* In7GaP6As2 [Pm]: MACE-MPA-0+D3(BJ) (machine-learned potential) VRH shear modulus G 26.96 GPa, Young's modulus (Voigt–Reuss–Hill average) 71.63 GPa
* 2H-SiC [P63mc], uniaxially strained by -2% along [1-100]: MEAM (force field) V/N 10.2 Å³/atom; vs measured: unstrained SiC (P63mc): volume 10.34 Å³/atom (diffraction)
* GaSe, ultrathin sheet: HSEsol calculated minimum direct band gap 3.096 eV
* CdS [P63mc]: revPBE harmonic mean of the directional hole effective masses 0.336 m0; vs measured: CdS (phase not stated): hole mass 0.8 m_e (weighted average)